Calculated properties

Task: estimate the GGA-PBEsol result for ordered Sr0.8Ca0.2Te [R-3m, No. 166] (same cell size and shape as Ba4CaTe5).
Answer: computed band gap 1.79 eV

Q: What does HSE06 give for CrRu3 [Pmmn, No. 59]?
A: The computed band gap is 0.00 eV.

Experimentally, unstrained PbO (tetragonal alpha-PbO, P4/nmm) has a band gap of 1.9 eV (optical measurement).
Q: What does HSE06 give for PbO [Cmc2_1, No. 36] (same cell size and shape as SnO)?
A: The computed band gap is 2.42 eV.

Q: What does HSEsol+SOC give for La4Au3Ag [Pmm2, No. 25]?
A: The computed band gap is 0.00 eV.

Q: What does HSE06 give for KCO2H [Cmcm, No. 63] (ε_biax = -1% in the (100) plane)?
A: The computed band gap is 6.23 eV.

Q: What does HSE06 give for Ag4Al3GaTe8 [Cm, No. 8] (under uniaxial strain of -1.5% in the [001] direction) (remark: doubtful)?
A: The computed band gap is 0.35 eV.

Q: What does LDA give for TiPtSe2Te2 [P3m1]?
A: The computed band gap is 0.00 eV.

Q: What does HSEsol give for Ni5S5O3 [Cm]?
A: The computed band gap is 0.00 eV.